Simulation summary

According to DFT (r2SCAN), RhPt [Pmmn] has a density of states within about 0.2 eV of the Fermi level of 1.610 states/eV per atom, a mean Fermi velocity of 3.365 10⁵ m/s, a Drude plasma energy (mean over directions) of 7.369 eV, a resistivity times mean free path, ρλ (mean over directions) of 4.243 10⁻¹⁶ Ω m² and an energy relative to the P4/mmm structure of -2.76 meV/atom.

At the DFT (r2SCAN) level, Mo2C [P-3m1] shows a lattice constant a of 3.053 Å, a lattice constant c of 4.643 Å, a density of 9.033 g/cm³, a mean distance to the nearest neighbour of 2.111 Å and a mean distance from Mo to its 3 nearest neighbours of 2.111 Å. Experimentally, Mo2C (P-3m1) has a = 3.002, c = 4.729 Å (Mo2C type, pseudohexagonal) and a density of 9.06 g/cm³ (Mo2C type, hexagonal, x-ray).

At the N12 level, Na2HgS2 [I4/mmm] shows an energy of formation of -0.67 eV/atom.

According to rVV10, SnTe2 [P-3m1] has a lowest optical phonon at the zone centre (negative if imaginary) of 92.32 cm⁻¹.

According to rVV10, cotunnite-type SnCl2 [Pnma] has a volume of 26.4 Å³/atom. Measurements on it find a volume of 26.49 Å³/atom (diffraction).

According to DFT (r2SCAN), ZrS [P4/nmm] ((001)-plane biaxial strain: +2%) has a strain normal to the (001) plane of -1.439 %.

At the hybrid DFT (HSE06) level, Zr3B4 [Immm] (in the unit cell of Nb3B4) shows a lowest optical phonon at the zone centre (negative if imaginary) of 218.0 cm⁻¹.

According to SOGGA, Ag4Si [I-42m] has a density of states within about 0.2 eV of the Fermi level of 0.123 states/eV per atom, a Drude plasma energy (mean over directions) of 3.280 eV, a Drude plasma energy (in the basal plane) of 3.147 eV, a Drude plasma energy (along c) of 3.532 eV, a resistivity times mean free path, ρλ (mean over directions) of 39.67 10⁻¹⁶ Ω m² and a resistivity times mean free path, ρλ (in the basal plane) of 42.12 10⁻¹⁶ Ω m².

At the DFT (PBEsol) level, ScGaAl3N5 [Imm2] shows a bulk modulus of 185 GPa.

According to DFT (r2SCAN), Al3Zr [P4/mmm] (remark: doubtful) has a mean Fermi velocity of 4.451 10⁵ m/s and a Drude plasma energy (along c) of 5.872 eV.

At the DFT (PBEsol) level, KRbCa2AsSb [P4mm] (remark: doubtful) shows a hole mass (harmonic mean over directions) of 1.235 m_e.

At the DFT (r2SCAN) level, WRh [Pmma] (remark: without LO-TO splitting) shows a top optical phonon of 220 cm-1.

At the DFT (PBEsol) level, In3BP3Sb [Amm2] shows a bulk modulus of 70 GPa.

At the optB88-vdW level, Sn4S6TeSe [P1] shows a mean electron mass of 0.37 m_e.

At the hybrid DFT (HSE06) level, RbNaTe [P4/nmm] shows a calculated band gap of 2.75 eV.

At the DFT (PBEsol) level, Zr2AuAg [Pmmm] shows a phonon-limited resistivity at 300 K of 21.8 μΩ cm.

According to DFT (r2SCAN), CePdSb [P63/mmc] has a density of states within about 0.2 eV of the Fermi level of 0.483 states/eV per atom, a spin polarisation near the Fermi level of 62.71 % and a largest spin moment on one atom of 0.999 μB. In experiments on CePdSb (phase not stated), the ordered moment is 0.9 μB (for Ce, low temperature).

At the DFT (r2SCAN) level, Cs2CdH4 [I4/mmm] shows a calculated smallest direct gap of 2.510 eV.

At the PET-MAD-S 1.6+D3(BJ) (machine-learned potential) level, ordered Ga0.875Al0.125S [P3m1] ([11-20] axis strained uniaxially by +1%) shows a volume of 21.5 Å³/atom.

At the hybrid DFT (HSE06) level, InGa2AlSb4 [P-42m] (+2% biaxial strain in the (001) plane) shows a lattice constant a of 6.369 Å, a lattice constant c of 6.143 Å, a density of 5.120 g/cm³, a mean distance to the nearest neighbour of 2.712 Å, a shortest distance from Ga to its first shell of neighbours of 2.699 Å and a longest distance from Ga to its first shell of neighbours of 2.699 Å.

At the PET-OMat-S (machine-learned potential) level, Ga4AlAs2Sb3 [Imm2] shows a lowest optical phonon at the zone centre (negative if imaginary) of 48.61 cm⁻¹, a mean lattice thermal conductivity at 300 K of 14.28 W/(m K) and a mean lattice thermal conductivity at 300 K with a single isotope of each element of 14.45 W/(m K).

At the DFT (LDA) level, LaGa6 [P4/mmm] shows a density of states within about 0.2 eV of the Fermi level of 0.217 states/eV per atom.

According to TM, Cu3Te [Pm-3m] has a volume of 14.3 Å³/atom.

At the DFT (r2SCAN) level, ordered CdS0.5Te0.5 [P-4m2] ([100] axis strained uniaxially by +3.6%) shows a volume of 30.3 Å³/atom.

According to CHGNet 0.3.0 (machine-learned potential), CuInSSe [I2_12_12_1] ([001] axis strained uniaxially by -0.75%) has an energy relative to the unstrained cell of 0.051 meV/atom and a uniaxial stress, positive in tension of -0.102 GPa.

At the PET-OMat-S (machine-learned potential) level, ordered Mg0.5Zn0.5O [P3m1] ((0001)-plane biaxial strain: +2%) shows an energy relative to the unstrained cell of 5.755 meV/atom and a mean in-plane stress, positive in tension of 3.578 GPa.

At the DFT (r2SCAN) level, VCuZn6 [P4/mmm] shows a volume of 13.4 Å³/atom.

At the DFT (r2SCAN) level, In3Ga2P5 [I-4m2] shows a lowest optical phonon at the zone centre (negative if imaginary) of 58.50 cm⁻¹, a mean lattice thermal conductivity at 300 K of 42.03 W/(m K), a lattice thermal conductivity across the c axis at 300 K of 47.76 W/(m K) and a mean lattice thermal conductivity at 300 K with a single isotope of each element of 43.08 W/(m K).

At the DFT (PBEsol) level, LiCdP [R-3m] shows a volume of 18.6 Å³/atom.

According to DFT (PBEsol), BeCdSn2As4 [I-4] has an elastic constant C44 of 40.98 GPa, a Poisson's ratio (Hill average) of 0.279, a longitudinal speed of sound in a polycrystal of 4.302 km/s, a transverse speed of sound in a polycrystal of 2.380 km/s and an elastic Debye temperature of 270.6 K.

According to hybrid DFT (HSE06), Ca2Ag2SeTeF2 [P4mm] has an energy of formation of -2.06 eV/atom.

At the DD-r²SCANH+SOC level, Rb2Ag2TiSe4 [C222] (in the unit cell of K2Ag2TiSe4) shows a calculated band gap of 2.61 eV.